Simulation summary

1. B2 potassium iodide: PET-OMAD-S (machine-learned potential) atomic volume 38 Å³ per atom [measured: KI (Fm-3m): volume = 44.09 Å³/atom (diffraction)]
2. beta-cobalt aluminide, at 9 GPa: PET-OMAD-S (machine-learned potential) (remark: without LO-TO splitting) maximum zone-center phonon frequency (no LO-TO splitting) 365 cm^-1
3. W$_{2}$BSi (space group P-6m2, no. 187): DFT-r2SCAN directionally averaged resistivity–mean free path product 10.91 10⁻¹⁶ Ω m², ρ$_{0λ}$ within the basal plane 12.86 10⁻¹⁶ Ω m², c-axis resistivity–mean free path product 8.377 10⁻¹⁶ Ω m², isotropic Poisson ratio (VRH) 0.359
4. Cu$_{2}$AgIr (space group P3m1, no. 156): PET-OMAD-S (machine-learned potential) lowest optical phonon frequency at Γ (imaginary shown as negative) 55.98 cm^-1
5. NbTiCN (space group P3m1), on the lattice of NbMoCN: revPBE D(E) averaged from about 0.2 eV below to about 0.2 eV above E$_{F}$ 0.614 states/eV per atom, average electron speed at the Fermi level 3.004 10⁵ m/s
6. AlNbC$_{2}$ (space group P3m1, no. 156): DFT-PBEsol theoretical E$_{g}$ 0.0 eV
7. Ti2TaWN2 (space group P4mm): DFT-PBEsol (remark: without LO-TO splitting) maximum zone-center phonon frequency (no LO-TO splitting) 581 cm^-1
8. Al$_{5}$Ag (space group P2/m, no. 10): DFT-r2SCAN atomic volume 16 Å³ per atom